Simulation summary

LiPSe2 (P4/mmm, tetragonal) | PET-OMat-S (machine-learned potential) | K0 66 GPa
Mg6WSO12 (R-3) | DFT (PBEsol) | K0 150 GPa
Cd2HfO4 (Pbam, orthorhombic) | DFT (PBE) | K0 92 GPa
copper(II) aluminate (Fd-3m, cubic) | DFT (PBE) | K0 184 GPa
Mg2Cd2ZnHgTe6 (P1, triclinic) | PET-OMAD-S (machine-learned potential) | K0 39 GPa
Lu (Fm-3m) | PET-MAD-S 1.6 (machine-learned potential) | K0 44 GPa; vs experimental value: Lu (P63/mmc): bulk modulus = 47.6 GPa (CRC handbook value)
ZrMoCN (R3m, rhombohedral) | SevenNet-0 (machine-learned potential) | K0 216 GPa
Ir2Ag3Cu11 (P3m1, trigonal) | PET-OMat-S (machine-learned potential) | K0 149 GPa